Computed values

[HSE06 hybrid DFT] Ag₂CdSiSeTe₃ (space group Cm), -2.4% biaxial strain in the (100) plane: calculated band gap = 1.21 eV
[DFT (PBEsol)] BaSrTe₂O₆ (space group R-3): formation energy = -1.90 eV per atom
[DFT-LDA] HfAuAl (space group F-43m), -0.5% biaxial strain in the (001) plane: energy relative to the unstrained cell = 0.652 meV/atom, mean in-plane stress, positive in tension = -1.054 GPa
[SevenNet-l3i5 (machine-learned potential)] wurtzite cadmium telluride: lowest optical phonon at the zone centre (negative if imaginary) = 27.27 cm⁻¹
[HISS] FeGa (space group Pm-3m) (remark: doubtful: the run may have ended in a false, metastable or unconverged electronic or spin state): volume = 14.2 Å³ per atom [experiment: FeGa (R-3m): volume 13.33 Å³/atom (diffraction)]
[DFT-LDA] In3Te4 (space group R-3m), +0.5% biaxial strain in the (0001) plane: density of states within about 0.2 eV of the Fermi level = 0.251 states/eV per atom, energy relative to the unstrained cell = 0.396 meV/atom, mean in-plane stress, positive in tension = 0.363 GPa
[DFT (PBEsol)] Ca₃SnF₂ (space group Cmcm), -0.8% biaxial strain in the (001) plane: volume = 22.1 Å³ per atom
[optPBE-vdW] Hf₂ZrS₄Se₂ (space group P3m1): hole mass (harmonic mean over directions) = 0.323 m_e
[AM05] MoPd₃ (space group I4/mmm): density of states within about 0.2 eV of the Fermi level = 0.754 states/eV per atom, mean Fermi velocity = 3.818 10⁵ m/s
[r2SCAN meta-GGA] Cs2Li2OIBr (space group I4mm): formation energy = -1.55 eV per atom
[HSE06 hybrid DFT] Ca₃Zn₅S₇Se (space group P3m1): calculated smallest direct gap = 2.453 eV
[DFT (PBEsol)] Y₂ZrIr₃ (space group P-3m1): density of states within about 0.2 eV of the Fermi level = 0.644 states/eV per atom, elastic constant C11 = 225.1 GPa, elastic constant C12 = 143.1 GPa, elastic constant C13 = 117.3 GPa, elastic constant C33 = 211.7 GPa, elastic constant C44 = 19.82 GPa
[HSE06 hybrid DFT] ZrIr₂Zn (space group Fm-3m): calculated band gap = 0.00 eV
[AM05] LuNi₂B₂C (lutetium nickel borocarbide) (space group I4/mmm): calculated band gap = 0.00 eV [experiment: band gap 0 eV (a metal, no gap)]
[DFT (PBEsol)] GdGa₃O₆ (space group R3), -1.2% uniaxial strain along [0001] (remark: without LO-TO splitting): highest zone-center phonon frequency = 672 cm⁻¹
[r²SCAN-L] GaAl3P3Sb (space group Cm), -3% uniaxial strain along [010], other dimensions held: energy relative to the unstrained cell = 9.238 meV/atom, uniaxial stress, positive in tension = -4.540 GPa
[DFT-LDA] InAlBP₃ (space group Cm): hole mass (harmonic mean over directions) = 0.264 m_e
[r2SCAN meta-GGA] WCo₂ (space group Fd-3m): net magnetic moment = 1.32 μB per atom
[PET-OMat-S (machine-learned potential)] NiPt₂Pd (space group P4/mmm): bulk modulus = 208 GPa
[r2SCAN meta-GGA] Mg₂CdZn₃Te₆ (space group P3m1), +2.4% biaxial strain in the (0001) plane: volume = 32.3 Å³ per atom
[MACE-MPA-0 (machine-learned potential)] BaPdAgGa (space group R3m): lowest optical phonon at the zone centre (negative if imaginary) = 46.66 cm⁻¹
[PBEsol+D3(BJ)] Ca₃Sn (space group Pm-3m): formation energy = -0.56 eV per atom
[r2SCAN meta-GGA] ScRh3B2 (space group P6/mmm), on the lattice of YRh3B2: mean distance to the nearest neighbour = 2.355 Å, mean distance from the Sc site to its 20 nearest neighbours = 3.113 Å
[DFT (PBEsol)] Ba₂N₂F (space group C2/c): lowest optical phonon at the zone centre (negative if imaginary) = 66.65 cm⁻¹
[DFT-LDA] MgYPt₄ (space group F-43m), on the lattice of MgYNi4: calculated band gap = 0.00 eV
[revPBE0] WMoO₆ (space group R3m), at 2 GPa: lowest optical phonon at the zone centre (negative if imaginary) = -32.27 cm⁻¹
[HSE06 hybrid DFT] ZrNb2Al (space group P4/mmm): density of states within about 0.2 eV of the Fermi level = 0.740 states/eV per atom, shear modulus (Hill average) = 65.66 GPa, Young's modulus (Hill average) = 168.1 GPa, elastic constant C11 = 194.8 GPa, elastic constant C12 = 108.3 GPa, elastic constant C13 = 80.66 GPa
[AM05] BaSiClF₅ (space group I4mm): volume = 21.5 Å³ per atom
[PBEsol+D3(BJ)] Ag₄Zn₂InGa (space group Cmmm), +1.5% uniaxial strain along [001]: volume = 15.9 Å³ per atom
[DFT-LDA] RuCu₃ (space group Pm-3m): formation energy = 0.31 eV per atom
[AFQMC] cubic lead fluoride: volume = 17.1 Å³ per atom [experiment: volume 18.02 Å³/atom (diffraction)]
[SevenNet-0 (machine-learned potential)] rocksalt zinc sulfide: volume = 16.7 Å³ per atom [experiment: ZnS (P63mc): volume 19.81 Å³/atom (diffraction)]